Simulation summary

When BiFeGa<sub>2</sub>O<sub>6</sub> (R3, #146) is calculated with r2SCAN+rVV10 (remark: not the ground state), the V/N is 11 A^3/atom.
We ran vdW-DF on SSiZr (P4/nmm, #129) and found that its V/N is 18 A^3/atom. Measurements on it find a volume of 16.95 Å³/atom (diffraction).
We ran GGA-PBEsol on BaMn<sub>4</sub>P<sub>4</sub>Y (P4/mmm, #123) (at 6 GPa) and found that its V/N is 15 A^3/atom.
When AgIn5 (I4/mcm) is calculated with r²SCAN, the V/N is 25 A^3/atom.
We ran GGA-PBEsol on Ge<sub>2</sub>La<sub>4</sub>SSe (P2/m, #10) and found that its V/N is 28 A^3/atom.
When HfNb<sub>2</sub>Sn (P2<sub>1</sub>/m, #11) is calculated with GGA-PBEsol, the V/N is 20 A^3/atom.
When FeIn<sub>4</sub> (Im-3m, #229) is calculated with r²SCAN, the V/N is 23 A^3/atom.
We ran GGA-PBEsol on Te<sub>4</sub>Ti<sub>2</sub>V (P-1, #2) and found that its V/N is 23 A^3/atom.
We ran GGA-PBEsol on Sc<sub>4</sub>Se<sub>3</sub>Sn (Cmmm, #65) and found that its V/N is 21 A^3/atom.
When STe<sub>5</sub>Ti<sub>3</sub> (P3m1, #156) is calculated with r2SCAN+D3(BJ), the V/N is 26 A^3/atom.
We ran HSE06+D3 on alpha-nitrogen (N) (at 4 GPa) and found that its V/N is 15 A^3/atom.
We ran r²SCAN on ordered Cd<sub>0.2</sub>Hg<sub>0.8</sub>Se (I-4, #82) and found that its V/N is 30 A^3/atom.